{"compound": "CdTe", "space_group": "Pm-3n, no. 223", "observed": "CdTe (F-43m): band gap 1.5 eV (bulk)", "method": "HSE06", "calculated E_g [eV]": 1.53}
{"compound": "InMoTe2Br", "space_group": "Pca21, no. 29", "method": "r2SCAN+rVV10", "calculated E_g [eV]": 1.22}
{"compound": "As2Se2O7", "space_group": "Imm2, no. 44", "method": "HSE06+D3", "calculated E_g [eV]": 5.03}
{"compound": "FeRuP8", "space_group": "P-1, no. 2", "method": "HSE06", "calculated E_g [eV]": 1.45}
{"compound": "NbSbO5", "space_group": "P21/c, no. 14", "method": "HSE06", "calculated E_g [eV]": 4.36}
{"compound": "Sr4Ta2O9", "space_group": "P-3c1, no. 165", "observed": "Sr4Ta2O9 (cubic): band gap 4.81 eV (powder)", "method": "HSE06", "calculated E_g [eV]": 5.79}
{"compound": "PbS2", "space_group": "P-3m1, no. 164", "method": "HSE06", "calculated E_g [eV]": 0.88}
{"compound": "Na3Cu3SeS2", "space_group": "Cmcm, no. 63", "method": "HSE06", "calculated E_g [eV]": 1.46}
{"compound": "Li2BaS2", "space_group": "I4/mmm, no. 139", "method": "HSE06", "calculated E_g [eV]": 2.93}
{"compound": "MgCdTe2", "space_group": "P-4m2, no. 115", "method": "HSE06", "calculated E_g [eV]": 2.37}
{"compound": "BeGaBO4", "space_group": "R-3, no. 148", "method": "HSE06", "calculated E_g [eV]": 6.31}
{"compound": "BiMgBeO2(AsO4)", "space_group": "P21/c, no. 14", "method": "HSE06", "calculated E_g [eV]": 4.72}
{"compound": "ScGaTi2Sn2Nb2O16", "space_group": "P2, no. 3", "method": "HSE06", "calculated E_g [eV]": 3.86}
{"compound": "Ca2SnGeTe4", "space_group": "Cmmm", "method": "G0W0 with spin-orbit coupling", "calculated E_g [eV]": 0.63}
{"compound": "RbTaS2", "space_group": "P63/mmc, no. 194", "method": "HSE06", "calculated E_g [eV]": 1.13}
{"compound": "Hf2TiSiO8", "space_group": "I-4, no. 82", "method": "r2SCAN", "calculated E_g [eV]": 3.64}
{"compound": "Dy2ZnTiO6", "space_group": "Pm, no. 6", "method": "r2SCAN", "remark": "4f levels left out", "calculated E_g [eV]": 3.63}
{"compound": "Bi3TaO7", "space_group": "C2221", "method": "HSE06", "calculated E_g [eV]": 3.37}
{"compound": "MgSnN2", "space_group": "P4/m, no. 83", "observed": "MgSnN2 (alloy, Fm-3m): band gap 2.3 eV", "method": "HSE06", "calculated E_g [eV]": 2.08}
{"compound": "MnAl2O4", "space_group": "Pnma, no. 62", "method": "r2SCAN+U", "calculated E_g [eV]": 3.07}
{"compound": "Cu3Pa7O19", "space_group": "C2", "method": "r2SCAN+U", "calculated E_g [eV]": 2.21}
{"compound": "GdMnFeO5", "space_group": "Pbam, no. 55", "method": "HSE06", "calculated E_g [eV]": 2.38}
{"compound": "GeSi3S8", "space_group": "P-4, no. 81", "method": "r2SCAN+rVV10", "calculated E_g [eV]": 3.00}
{"compound": "Lu4Sb3Se", "space_group": "Cmmm, no. 65", "method": "r2SCAN", "calculated E_g [eV]": 0.00}